HSE06@PBE gives NaN3 (space group R-3m) (+1.6% biaxial strain in the (0001) plane) a calculated minimum vertical band gap of 5.821 eV.
PBE0 predicts that ZnTe (space group F-43m) has a calculated minimum vertical band gap of 2.904 eV. Measurements on it find a band gap of 2.2 eV (cubic, 298 K).
HSE06@PBE predicts that hexagonal La2O2S (space group P-3m1) (+2.4% biaxial strain in the (0001) plane, other dimensions held) has a calculated minimum vertical band gap of 4.762 eV.
HSEsol gives AlSb (space group F-43m) (+1.8% shear strain between [001] and [110]) a calculated minimum vertical band gap of 2.210 eV. In experiments on AlSb (F-43m), the smallest direct gap is 2.22 eV (single crystal, 300 K, p-type, electroreflectance).
LDA gives rorisite (CaFCl) (space group P4/nmm) (+1.5% biaxial strain in the (001) plane) a calculated minimum vertical band gap of 5.387 eV.
PBE gives BN (space group F-43m) a calculated minimum vertical band gap of 8.782 eV. In the lab, BN (hexagonal (h-BN), P63/mmc) shows a smallest direct gap of 6.45 eV (film, doped, 300 K, photocurrent excitation spectroscopy).
GLLB-SC predicts that half-Heusler NbFeSb (at 3 GPa) has a calculated minimum vertical band gap of 2.094 eV.
GW (G0W0 from PBE) gives NbRuSb half-Heusler a calculated minimum vertical band gap of 1.890 eV.
PBEsol predicts that 2H-AlP has a calculated minimum vertical band gap of 2.330 eV. In the lab, AlP (cubic, F-43m) shows a smallest direct gap of 3.6 eV (4.2 K, at Γ point).
PBE predicts that GaP (-0.8% biaxial strain in the (001) plane) has a calculated minimum vertical band gap of 1.605 eV. As measured, unstrained GaP (zincblende, F-43m) has a smallest direct gap of 2.8 eV (0 K).
RPBE gives LiNO3 (space group R-3c) a calculated minimum vertical band gap of 3.406 eV.
GLLB-SC predicts that Mg3NF3 (space group Pm-3m) (+2.4% biaxial strain in the (111) plane, other dimensions held) has a calculated minimum vertical band gap of 6.653 eV.